Calculated properties

At the mBJ level, Al3PAs2 in P3m1 shows a theoretical electronic band gap of 2.12 eV.

At the r2SCAN level, Al8AsPSb6 in Amm2 (+1.8% shear strain between [001] and [100]) shows a CBM effective mass of 0.24 m_e.

According to PET-MAD-S 1.6 (machine-learned potential), GeO2 in C2221 has a volume of 16.1 Å3/atom. Experiment gives GeO2 (P42/mnm) a volume of 9.21 Å³/atom (diffraction).

According to r2SCAN, cubic antiperovskite ClNa3O has a lowest zone-centre optic mode frequency (negative when imaginary) of 78.37 1/cm, an ε∞ (isotropic average) of 2.654, a zero-frequency electronic refractive index (directional average) of 1.629 and an extraordinary minus ordinary refractive index of 0.000.

At the r2SCAN+D3(BJ)-ATM level, Al2BiLaO6 in P4/mmm shows a lowest zone-centre optic mode frequency (negative when imaginary) of -128.2 1/cm.

According to rigid-ion Morse (force field), MgZn3O4 in Pmm2 (-3% biaxial strain in the (001) plane) has an energy difference ΔE with respect to the unstrained lattice of 5.867 meV per atom and a mean in-plane stress (negative in compression) of -2.857 GPa.

According to PBE, InO6Sc3 in R3 (-1% biaxial strain in the (0001) plane) has an energy difference ΔE with respect to the unstrained lattice of 2.769 meV per atom and a mean in-plane stress (negative in compression) of -3.400 GPa.

According to LAK, CdFeO2 in P4/mmm has a net spin moment of 0.96 μ_B/atom.

According to PBE, HgMgSeTe in P3m1 has a D_calc of 5.612 g/cm^3, a mean nearest-neighbour distance of 2.719 Å, a lattice constant a of 4.491 Å, a unit cell dimension c of 7.310 Å and an average nearest-neighbor distance at the 4-coordinate Mg site of 2.713 Å.

At the PBEsol level, a 2D form of Bi4Se5Te shows a formation energy per atom of -0.33 eV/atom.

According to PBE, AlBC2In2 in P-6m2 (at 2 GPa) has a N(E) within ~0.2 eV of EF of 0.361 states/eV per atom.

At the LDA level, orthorhombic Cl2Zn shows a volume of 22.1 Å3/atom. As measured, Cl2Zn (P21/c) has a volume of 25.10 Å³/atom (diffraction).

According to PBE, CHfNW in P3m1 has a volume of 11.3 Å3/atom.

At the PBEsol level, CdCoO2 in R-3m (-1.2% biaxial strain in the (11-20) plane) shows a N(E) within ~0.2 eV of EF of 0.955 states/eV per atom, a mean Fermi velocity ⟨vF⟩ of 0.911 10⁵ m/s, a spin polarisation near the Fermi level of -97.98 %, a largest single-site spin moment (m_max) of 2.471 μB, an energy difference ΔE with respect to the unstrained lattice of 1.118 meV per atom and a mean in-plane stress (negative in compression) of -1.241 GPa.

At the PET-OMAD-S (machine-learned potential) level, AlCdInO4 in R3m (+2% uniaxial strain along [0001], other dimensions held) shows an energy difference ΔE with respect to the unstrained lattice of 4.167 meV per atom and a uniaxial stress (+ tensile, − compressive) of 5.354 GPa.

According to PBEsol, CdCrTe2 in R3m has a volume of 31.2 Å3/atom.

At the PBEsol level, NiMoP2 in P63/mmc (-1.2% uniaxial strain along [0001]) shows a N(E) within ~0.2 eV of EF of 0.303 states/eV per atom, an energy difference ΔE with respect to the unstrained lattice of 1.794 meV per atom and a uniaxial stress (+ tensile, − compressive) of -3.802 GPa.

According to WC, CuSe4V2 in Fd-3m has a net spin moment of 0.43 μ_B/atom.

At the MACE-MPA-0 (machine-learned potential) level, Al3Co3TaTi in R-3m shows a volume of 13.6 Å3/atom.

According to LDA+U, FeNaO2 in C2/m (+1% biaxial strain in the (100) plane) has a net spin moment of 0.00 μ_B/atom. When unstrained FeNaO2 (R-3m) is measured, the saturation moment per atom is 1.25 μB (in a saturating field, pulsed-field magnetization to 25 T).

At the MACE-MPA-0 (machine-learned potential) level, pyrochlore Cd2O7Re2 shows a volume of 12.6 Å3/atom. In the lab, it shows a volume of 12.13 Å³/atom (diffraction).

According to r2SCAN, Al4AsP3 in Cm (remark: doubtful: it includes the strain energy of another functional's geometry) has a formation energy per atom of -0.72 eV/atom.

At the CHGNet 0.3.0 (machine-learned potential) level, cubic Ag2O shows a lowest zone-centre optic mode frequency (negative when imaginary) of -30.42 1/cm.

At the PBEsol level, GeSi5W3 in Cm shows a formation energy per atom of -0.36 eV/atom.

At the PBEsol level, CuO in P42/mmc shows a N(E) within ~0.2 eV of EF of 0.548 states/eV per atom and a mean Fermi velocity ⟨vF⟩ of 3.050 10⁵ m/s.

At the PBE level, LaCo9Pt2 in P4/mbm shows a lattice constant a of 8.212 Å and a unit cell dimension c of 4.791 Å.

At the PBEsol level, BInN2 in P3m1 shows a hole effective mass (harmonic mean over directions) of 0.383 m_e.

According to PBE, YFeCu in Imma (-2% biaxial strain in the (001) plane) has a distance from yttrium to the furthest atom in its first coordination sphere of 3.173 Å and an out-of-plane strain ε⊥ for the (001) orientation of 2.148 %.

At the SevenNet-0 (machine-learned potential) level, O6RuSnSr2 in I4/m (remark: without LO-TO splitting) shows a highest phonon wavenumber at q = 0 (without LO–TO splitting) of 707 1/cm.

According to PET-OMat-S (machine-learned potential), Au2FeNi in P4/mmm (remark: not the ground state) has a C44 of 75.57 GPa.

At the PBE level, O3ScY in R-3c (at 5 GPa) shows a relative volume variation of -4.090 %.

At the PET-OMAD-S+D3(BJ) (machine-learned potential) level, In3GaSe3S in P3m1 (+1.6% biaxial strain in the (0001) plane) shows a lowest zone-centre optic mode frequency (negative when imaginary) of 22.91 1/cm.